DFT results

TiSn3S8 (C2/m)
functional: r2SCAN+rVV10
calculated largest energy gap near the Fermi level: 0.300 eV
calculated HOMO-LUMO gap: 0.300 eV

CuHgSeBr (Pmma), Sb_Hg defect (site 2 of 2), 1 in 8
functional: HSE
calculated largest energy gap near the Fermi level: 1.147 eV
calculated HOMO-LUMO gap: 0.236 eV
net μ_spin per cell: 1 μB
max. atomic spin moment m_s: 0.228 μB

ε-indium monoselenide, Pt_Se defect (site 1 of 2), 1 in 16
functional: r2SCAN+rVV10
calculated largest energy gap near the Fermi level: 0.981 eV
calculated HOMO-LUMO gap: 0.981 eV
lab value: undoped InSe (P-6m2): band gap 1.31 eV (4 K, near-band-edge photoluminescence peak)

Li7TaO6 (R3), In_Li defect (site 1 of 3), 1 in 14
functional: HSE
remark: doubtful
calculated largest energy gap near the Fermi level: 2.953 eV

AgNCO (P21/m), B substituting for N, 1 in 12
functional: r2SCAN+rVV10
calculated largest energy gap near the Fermi level: 2.441 eV
calculated HOMO-LUMO gap: 0.500 eV

In3AlAs4 (Pm), Cd_Al defect (site 1 of 2), 1 in 4
functional: r²SCAN
remark: doubtful
calculated largest energy gap near the Fermi level: 0.432 eV

beta-CuCNS (R3m), Re_Cu defect, 1 in 8
functional: SCAN0
calculated largest energy gap near the Fermi level: 2.490 eV
calculated HOMO-LUMO gap: 2.490 eV
lab value: undoped CuCNS (beta, hexagonal (rhombohedral), R3m): band gap 3.6 eV (powder, UV-visible absorption)

B-type Sc2O3 (C2/m)
functional: HSE
calculated largest energy gap near the Fermi level: 5.240 eV
calculated HOMO-LUMO gap: 5.240 eV
lab value: Sc2O3 (Ia-3): band gap 6.3 eV

Ba4Au2AsP (P2/m)
functional: HSE
calculated largest energy gap near the Fermi level: 1.101 eV
calculated HOMO-LUMO gap: 1.101 eV

Cd2HgS3 (Cc), Zn_Hg defect, 1 in 6
functional: evGW0@PBEsol
calculated largest energy gap near the Fermi level: 1.106 eV
calculated HOMO-LUMO gap: 1.106 eV

InAsS4 (I-4), Cd_In defect, 1 in 5
functional: HSE
remark: doubtful: the cells may be in different spin or electronic states, so their differences needn't come from the stated change
calculated largest energy gap near the Fermi level: 2.807 eV
calculated HOMO-LUMO gap: 0.177 eV
net μ_spin per cell: 0.999 μB
max. atomic spin moment m_s: 0.101 μB

InGaTe3 (P1), neutral Ga-on-In antisite, 30-atom cell
functional: GGA-PBEsol
calculated largest energy gap near the Fermi level: 0.220 eV
calculated HOMO-LUMO gap: 0.220 eV

K2CaSnO4 (P2/m), neutral V_K defect (site 2 of 2), 32-atom cell
functional: ωB97X
remark: doubtful: the moment doesn't fit the electron count, so bands are partly filled on this k-mesh
calculated largest energy gap near the Fermi level: 4.752 eV
calculated HOMO-LUMO gap: 0.000 eV
net μ_spin per cell: 0.750 μB
max. atomic spin moment m_s: 0.135 μB

Ag2HgSnS4 (Pmn21), Cl substituting for S (site 2 of 3), 1 in 16
functional: r2SCAN+SOC
calculated largest energy gap near the Fermi level: 0.299 eV
calculated HOMO-LUMO gap: 0.000 eV
lab value: undoped Ag2HgSnS4 (wurtzite-stannite, Pmn21): band gap 1.32 eV

InAl2P3 (Cc), As_P defect (site 3 of 3), 1 in 24
functional: r²SCAN
calculated largest energy gap near the Fermi level: 1.941 eV
calculated HOMO-LUMO gap: 1.941 eV

hexagonal lithium antimonide (P6_3/mmc), under +2.4% of biaxial strain in the (0001) plane
functional: WC
calculated largest energy gap near the Fermi level: 0.545 eV
calculated HOMO-LUMO gap: 0.545 eV
lab value: unstrained Li3Sb (α, Na3As type, P63/mmc): band gap 1.0 eV (thermal gap, approximate)

CZTS (Cu2ZnSnS4) (Pmn2_1), O_S defect (site 3 of 3), 1 in 16
functional: LDA
calculated largest energy gap near the Fermi level: 0.481 eV
calculated HOMO-LUMO gap: 0.098 eV

Cs3FeBr5 (I4/mcm), Se_Br defect (next to 1 Fe), 1 in 20
functional: HSE
calculated largest energy gap near the Fermi level: 2.644 eV
calculated HOMO-LUMO gap: 2.644 eV
net μ_spin per cell: 17 μB
max. atomic spin moment m_s: 3.841 μB

GaAl4As2Sb3 (Cm), P_Sb defect (next to 4 Al), 1 in 18
functional: GGA-PBEsol
calculated largest energy gap near the Fermi level: 0.702 eV
calculated HOMO-LUMO gap: 0.702 eV

CdHg2Zn3S6 (P3m1), neutral S vacancy (next to 1 Hg and 3 Zn), 48-atom cell
functional: HSE
calculated largest energy gap near the Fermi level: 1.580 eV
calculated HOMO-LUMO gap: 1.580 eV

KYGeS4 (P21), Te substituting for S (site 3 of 4), 1 in 16
functional: r2SCAN+rVV10
calculated largest energy gap near the Fermi level: 2.386 eV
calculated HOMO-LUMO gap: 2.386 eV
lab value: undoped KYGeS4 (P21): band gap 3.15 eV

SrCaZn2As3 (P-1), neutral Zn_Ca defect, 28-atom cell
functional: GAM
calculated largest energy gap near the Fermi level: 0.260 eV
calculated HOMO-LUMO gap: 0.260 eV

ceria (CeO2) (Fm-3m)
functional: HSE
calculated largest energy gap near the Fermi level: 3.604 eV
calculated HOMO-LUMO gap: 3.604 eV
lab value: band gap 3.2 eV (approximate value)

MgZn2S3 (I-4m2), As substituting for S (next to 4 Zn), 6.67% As
functional: HSE
calculated largest energy gap near the Fermi level: 2.033 eV
calculated HOMO-LUMO gap: 0.832 eV
net μ_spin per cell: 1 μB
max. atomic spin moment m_s: 0.307 μB

lanthanum(III) tungstate (La2W3O12) (C2/c), Cr_W defect (4-fold site), 1 in 6
functional: HSE
calculated largest energy gap near the Fermi level: 4.359 eV
calculated HOMO-LUMO gap: 4.359 eV

MgZn3Si2O8 (Imm2), neutral V_O defect (next to 1 Mg, 1 Si and 2 Zn), 28-atom cell
functional: HSE
calculated largest energy gap near the Fermi level: 2.330 eV
calculated HOMO-LUMO gap: 2.330 eV

Ba2LaTaO6 (C2/m), Rb_Ba defect, 12.5% Rb
functional: HSE
calculated largest energy gap near the Fermi level: 4.900 eV
calculated HOMO-LUMO gap: 0.117 eV
net μ_spin per cell: 1 μB
max. atomic spin moment m_s: 0.153 μB

YAlCO (R-3m), N_C defect, 1 in 8
functional: MS0
calculated largest energy gap near the Fermi level: 0.811 eV
calculated HOMO-LUMO gap: 0.000 eV

KTlPb2Br6 (R3), Cl_Br defect (site 1 of 2), 1 in 18
functional: HSE12s
calculated largest energy gap near the Fermi level: 3.148 eV
calculated HOMO-LUMO gap: 3.148 eV

Sc3In3Ga2N8 (Cm), neutral Ga vacancy (5-fold site), 48-atom cell
functional: DSH
remark: doubtful: the moment doesn't fit the electron count, so bands are partly filled on this k-mesh
calculated largest energy gap near the Fermi level: 1.829 eV
calculated HOMO-LUMO gap: 0.000 eV
net μ_spin per cell: 2.5 μB
max. atomic spin moment m_s: 0.457 μB

Na2LiIrCl6 (R3), neutral V_Ir defect, 40-atom cell
functional: GGA-PBEsol
calculated largest energy gap near the Fermi level: 2.200 eV
calculated HOMO-LUMO gap: 0.040 eV

HgZnS2 (Pm)
functional: r2SCAN+rVV10
calculated largest energy gap near the Fermi level: 0.714 eV
calculated HOMO-LUMO gap: 0.714 eV